Relaxed structures from a DFT study of Mo on B's site in BAs (F-43m); neutral

They can include metastable forms, forms that only their symmetry keeps from distorting, and reference structures, such as a clean host or a free molecule. Many lattices were held, and may come from another functional.

A supercell with the defect (32 As, 31 B and 1 Mo atoms, net moment 1 μB), relaxed in r2SCAN:
64
Lattice="0 9.573 0 -9.573 0 0 0 0 9.573" pbc="T T T"
B -4.787 0 0.004
Mo 0 0 0.004
B -7.128 2.44 0.006
B -2.446 2.44 0.001
B -4.786 4.787 0.004
B 0 4.787 0.003
B -7.128 7.133 0.001
B -2.445 7.133 0.006
As -3.596 1.196 1.2
As -5.955 3.615 1.2
As -1.198 3.593 1.196
As -8.375 5.98 1.196
As -3.618 5.958 1.2
As -5.977 8.377 1.2
As -8.225 1.35 1.354
As -1.348 8.223 1.354
B -7.128 0.003 2.443
B -4.782 2.395 2.398
B -0.008 2.436 2.44
B -7.18 4.788 2.395
B -2.393 4.785 2.395
B -9.565 7.137 2.44
B -4.791 7.178 2.398
B -2.445 9.57 2.443
As -5.956 1.197 3.618
As -1.198 1.192 3.596
As -8.378 3.611 3.615
As -3.587 3.59 3.593
As -5.986 5.984 3.593
As -1.195 5.962 3.615
As -8.375 8.381 3.596
As -3.617 8.376 3.618
B -4.786 0 4.79
B 0 0 4.79
B -7.18 2.392 4.792
B -2.393 2.392 4.789
B -4.787 4.787 4.79
B 0 4.787 4.79
B -7.18 7.181 4.789
B -2.393 7.181 4.792
As -8.375 1.192 5.984
As -3.618 1.197 5.962
As -5.986 3.59 5.987
As -1.195 3.611 5.966
As -8.378 5.962 5.966
As -3.587 5.984 5.987
As -5.955 8.376 5.962
As -1.198 8.381 5.984
B -2.445 0.003 7.137
B -9.565 2.436 7.141
B -0.008 7.137 7.141
B -7.128 9.57 7.137
B -4.791 2.395 7.182
B -7.18 4.785 7.185
B -2.393 4.788 7.185
B -4.782 7.178 7.182
As -1.348 1.35 8.227
As -8.225 8.223 8.227
As -5.977 1.196 8.381
As -8.375 3.592 8.385
As -3.617 3.615 8.38
As -5.956 5.958 8.38
As -1.198 5.981 8.385
As -3.596 8.377 8.381

A supercell with the defect (108 As, 107 B and 1 Mo atoms, net moment 1 μB), relaxed in r2SCAN:
216
Lattice="0 14.3596 0 -14.3596 0 0 0 0 14.3596" pbc="T T T"
B -9.564 0 0
B -4.795 0 0
B -11.903 2.449 0.003
B -7.18 2.397 0
B -9.548 4.811 -0.001
B -4.81 4.81 0
B 0 4.79 0
B -11.964 7.18 0
B -7.179 7.18 0
B -2.395 7.18 0
B -4.81 9.55 0
B -9.549 9.55 0
B 0 9.571 0
B -2.455 11.913 0.005
B -7.18 11.963 0
As -8.372 1.198 1.199
As -3.603 1.196 1.198
As -10.727 3.629 1.199
As -5.988 3.595 1.199
As -1.2 3.596 1.193
As -13.162 5.985 1.198
As -8.366 5.994 1.198
As -3.595 5.987 1.198
As -10.766 8.373 1.198
As -5.993 8.366 1.198
As -1.198 8.375 1.198
As -3.632 10.732 1.2
As -13.161 10.764 1.194
As -8.373 10.764 1.198
As -10.757 13.163 1.197
As -5.988 13.161 1.199
As -13.004 1.358 1.355
As -1.353 13.009 1.351
B -11.906 0.003 2.446
B -7.18 0 2.397
B -9.56 2.4 2.399
B -4.792 2.395 2.395
B -0.008 2.443 2.442
B -11.961 4.795 2.396
B -7.179 4.791 2.396
B -2.394 4.789 2.392
B -9.57 7.181 2.395
B -4.789 7.179 2.395
B 0 7.18 2.395
B -11.965 9.571 2.392
B -7.181 9.569 2.395
B -2.399 9.565 2.397
B -14.355 11.917 2.442
B -9.568 11.965 2.394
B -4.799 11.961 2.399
B -2.455 14.355 2.447
As -10.728 1.199 3.628
As -5.987 1.197 3.596
As -1.201 1.192 3.596
As -13.162 3.623 3.624
As -8.37 3.595 3.595
As -3.59 3.589 3.589
As -10.766 5.987 3.594
As -5.982 5.983 3.592
As -1.199 5.986 3.593
As -13.162 8.374 3.593
As -8.378 8.376 3.592
As -3.594 8.372 3.594
As -1.198 10.736 3.623
As -10.771 10.771 3.589
As -5.99 10.764 3.595
As -13.161 13.166 3.595
As -8.373 13.161 3.595
As -3.632 13.16 3.628
B -9.549 0 4.81
B -4.81 0 4.81
B 0 0 4.789
B -11.961 2.397 4.795
B -7.178 2.396 4.79
B -2.394 2.393 4.789
B -9.571 4.788 4.788
B -4.785 4.787 4.786
B -0.001 4.807 4.806
B -11.964 7.181 4.789
B -7.18 7.18 4.787
B -2.395 7.179 4.789
B -9.574 9.574 4.786
B -4.788 9.571 4.788
B 0.001 9.553 4.806
B -11.965 11.967 4.789
B -7.181 11.964 4.79
B -2.399 11.963 4.795
As -13.162 1.197 5.985
As -8.367 1.198 5.994
As -3.595 1.197 5.987
As -10.766 3.594 5.988
As -5.982 3.592 5.984
As -1.199 3.592 5.986
As -13.162 5.991 5.992
As -8.376 5.984 5.984
As -3.591 5.983 5.983
As -10.768 8.377 5.983
As -5.984 8.375 5.984
As -1.198 8.368 5.992
As -13.162 10.766 5.986
As -8.378 10.767 5.983
As -3.594 10.765 5.988
As -10.766 13.162 5.987
As -5.993 13.161 5.993
As -1.198 13.162 5.985
B -11.964 0 7.179
B -7.179 0 7.179
B -2.395 0 7.18
B -9.57 2.396 7.18
B -4.789 2.396 7.179
B 0 2.395 7.18
B -11.964 4.789 7.181
B -7.18 4.788 7.18
B -2.395 4.789 7.179
B -9.572 7.18 7.18
B -4.787 7.18 7.18
B 0 7.18 7.18
B -11.964 9.571 7.178
B -7.18 9.572 7.18
B -2.395 9.571 7.18
B -9.57 11.965 7.179
B -4.789 11.964 7.18
B 0 11.965 7.18
As -10.765 1.197 8.373
As -5.993 1.198 8.366
As -1.198 1.197 8.375
As -13.162 3.593 8.374
As -8.378 3.592 8.377
As -3.594 3.594 8.373
As -10.768 5.983 8.377
As -5.984 5.984 8.376
As -1.198 5.991 8.369
As -13.162 8.368 8.368
As -8.376 8.375 8.376
As -3.591 8.376 8.377
As -10.766 10.765 8.372
As -5.982 10.767 8.376
As -1.199 10.767 8.374
As -13.162 13.162 8.375
As -8.366 13.161 8.366
As -3.595 13.162 8.373
B -9.548 0.001 9.548
B -4.81 0 9.55
B 0 0 9.57
B -11.965 2.393 9.57
B -7.181 2.396 9.569
B -2.398 2.397 9.565
B -14.358 4.806 9.554
B -9.574 4.787 9.573
B -4.788 4.788 9.571
B -11.964 7.179 9.57
B -7.18 7.18 9.572
B -2.395 7.18 9.57
B -9.571 9.572 9.571
B -4.785 9.573 9.573
B -0.001 9.553 9.553
B -11.961 11.963 9.565
B -7.179 11.964 9.569
B -2.394 11.967 9.57
As -3.632 1.199 10.733
As -1.197 3.622 10.738
As -13.162 10.736 10.736
As -10.727 13.161 10.731
As -13.16 1.192 10.764
As -8.372 1.198 10.764
As -10.77 3.589 10.771
As -5.989 3.595 10.765
As -13.162 5.986 10.767
As -8.378 5.983 10.768
As -3.594 5.987 10.766
As -10.766 8.372 10.766
As -5.982 8.376 10.768
As -1.199 8.373 10.767
As -8.37 10.764 10.765
As -3.59 10.77 10.771
As -5.988 13.161 10.765
As -1.2 13.167 10.764
B -2.454 0.002 11.914
B -14.353 2.441 11.918
B -0.008 11.918 11.917
B -11.903 14.356 11.91
B -7.18 0 11.963
B -9.567 2.395 11.965
B -4.8 2.399 11.96
B -11.965 4.789 11.967
B -7.181 4.791 11.963
B -2.398 4.794 11.963
B -9.57 7.179 11.964
B -4.789 7.181 11.964
B 0 7.18 11.964
B -11.961 9.565 11.962
B -7.178 9.569 11.963
B -2.394 9.571 11.967
B -9.56 11.961 11.96
B -4.792 11.965 11.965
As -1.355 1.351 13.009
As -13.004 13.005 13.001
As -10.756 1.196 13.163
As -5.988 1.198 13.161
As -13.16 3.596 13.167
As -8.372 3.595 13.162
As -3.632 3.627 13.161
As -10.765 5.987 13.163
As -5.993 5.993 13.161
As -1.198 5.984 13.162
As -13.162 8.375 13.162
As -8.367 8.366 13.161
As -3.595 8.373 13.163
As -10.728 10.731 13.161
As -5.987 10.764 13.162
As -1.201 10.764 13.168
As -8.372 13.161 13.161
As -3.603 13.161 13.164
Mo -14.351 0.001 14.358
B -2.454 2.446 14.358
B -11.906 11.914 14.357

A supercell with the defect (32 As, 31 B and 1 Mo atoms, net moment 1 μB), relaxed in HSE06 with r2SCAN's correction to the forces for the k-mesh:
64
Lattice="0 9.5368 0 -9.5368 0 0 0 0 9.5368" pbc="T T T"
B -4.768 0.001 -0.001
B -7.1 2.432 0.001
B -4.768 4.769 0
B -2.435 7.107 0.002
As -3.583 1.19 1.193
As -5.934 3.6 1.193
As -1.195 3.578 1.189
As -3.605 5.934 1.193
As -8.344 5.957 1.189
As -5.956 8.344 1.193
As -8.19 1.346 1.349
As -1.347 8.189 1.348
B -7.1 0.002 2.43
B -4.763 2.386 2.384
B -0.008 2.427 2.426
B -7.152 4.771 2.382
B -2.383 4.768 2.382
B -9.527 7.111 2.426
B -4.771 7.152 2.385
B -2.435 9.535 2.43
As -5.934 1.191 3.602
As -1.195 1.186 3.58
As -8.348 3.597 3.598
As -3.574 3.575 3.577
As -1.191 5.938 3.598
As -5.964 5.96 3.577
As -8.344 8.348 3.58
As -3.605 8.344 3.602
B -9.536 0.001 4.768
B -4.768 0 4.768
B -7.152 2.383 4.769
B -2.382 2.384 4.766
B -4.767 4.769 4.767
B 0 4.77 4.767
B -7.152 7.155 4.766
B -2.383 7.155 4.769
As -3.605 1.191 5.936
As -1.191 3.597 5.94
As -8.348 5.938 5.94
As -5.934 8.344 5.937
As -8.344 1.186 5.959
As -5.965 3.575 5.962
As -3.574 5.96 5.962
As -1.195 8.348 5.959
B -7.1 -0.001 7.105
B -2.436 0.002 7.105
B -9.527 2.429 7.108
B -0.008 7.111 7.11
B -4.772 2.386 7.15
B -7.152 4.768 7.153
B -2.382 4.771 7.153
B -4.763 7.152 7.15
As -1.349 1.349 8.188
As -8.19 8.188 8.191
As -5.956 1.191 8.346
As -3.605 3.601 8.345
As -5.934 5.934 8.345
As -3.583 8.344 8.347
As -8.344 3.577 8.35
As -1.195 5.957 8.351
Mo 0 0.003 9.534
B -2.436 2.432 9.535
B -9.536 4.769 9.536
B -7.1 7.106 9.535

A supercell with the defect (32 As, 31 B and 1 Mo atoms, net moment 1 μB), relaxed in PBEsol with r2SCAN's correction to the forces for the k-mesh:
64
Lattice="0 9.5552 0 -9.5552 0 0 0 0 9.5552" pbc="T T T"
B -2.439 2.435 0
B -4.777 4.778 -0.001
B -7.113 7.122 0
Mo -9.553 9.551 0.004
As -3.59 1.193 1.195
As -5.946 3.607 1.197
As -1.197 3.585 1.19
As -3.612 5.946 1.196
As -8.36 5.969 1.19
As -5.967 8.361 1.194
As -8.21 1.348 1.347
As -1.35 8.206 1.349
B -7.114 0 2.433
B -2.441 0.003 2.434
B -4.772 2.391 2.389
B -0.011 2.432 2.429
B -7.166 4.78 2.386
B -2.387 4.777 2.385
B -9.543 7.125 2.43
B -4.781 7.166 2.389
As -5.945 1.195 3.609
As -1.197 1.188 3.586
As -8.363 3.603 3.605
As -3.581 3.582 3.584
As -5.976 5.972 3.584
As -1.195 5.95 3.605
As -8.361 8.365 3.586
As -3.612 8.359 3.609
B -4.777 0.001 4.777
B 0.001 0.001 4.776
B -7.166 2.388 4.778
B -2.387 2.388 4.776
B -4.777 4.779 4.776
B 0.001 4.778 4.777
B -7.166 7.17 4.775
B -2.387 7.17 4.778
As -3.612 1.195 5.949
As -5.946 8.358 5.948
As -8.36 1.188 5.97
As -5.976 3.582 5.973
As -1.195 3.602 5.954
As -8.363 5.951 5.952
As -3.581 5.971 5.973
As -1.197 8.366 5.971
B -7.113 0.002 7.118
B -2.439 0 7.12
B -9.542 2.43 7.125
B -0.011 7.126 7.123
B -4.781 2.391 7.164
B -7.166 4.777 7.167
B -2.387 4.78 7.167
B -4.772 7.166 7.164
As -1.345 1.343 8.212
As -8.209 8.208 8.208
As -5.967 1.193 8.362
As -8.36 3.585 8.367
As -3.612 3.607 8.36
As -5.945 5.946 8.36
As -1.197 5.969 8.367
As -3.59 8.361 8.362
B -4.777 0.001 9.554
B -7.113 2.437 9.553
B 0.001 4.779 9.554
B -2.441 7.121 9.553
